Q: What does DFT (PBEsol) give for Ta2Ru [I4/mmm, No. 139]?
A: The electronic DOS in a window of about ±0.2 eV centered on the Fermi energy is 0.882 states/eV per atom, the average electron speed at the Fermi level is 3.890 10⁵ m/s, the G_Hill is 79.36 GPa, the Young's modulus (Voigt–Reuss–Hill average) is 215.8 GPa, the C11 is 327.5 GPa and the C12 is 268.7 GPa.

Q: What does DFT (PBEsol) give for SrPtO3 [Imma, No. 74] (remark: without LO-TO splitting)?
A: The highest optical phonon frequency at Γ is 616 cm-1.

Task: estimate the N12 result for BaAu2P4 [Fddd] (+1% biaxial strain in the (010) plane).
Answer: volume per atom 23 Å^3/atom
In experiments on unstrained BaAu2P4 (Fddd), the volume is 22.54 Å³/atom (293 K, diffraction).

Task: estimate the r2SCAN meta-GGA result for chalcopyrite magnesium silicon diphosphide (uniaxial strain ε = +2% along [100]).
Answer: wavenumber of the lowest-lying optical phonon at the Brillouin zone centre (negative if imaginary) 134.7 cm-1, average lattice thermal conductivity at 300 K 24.88 W/(m K), lattice contribution to the thermal conductivity normal to the c axis at 300 K 25.48 W/(m K), c-axis lattice thermal conductivity at 300 K 23.69 W/(m K) and average lattice thermal conductivity of the isotopically pure crystal at 300 K 25.45 W/(m K)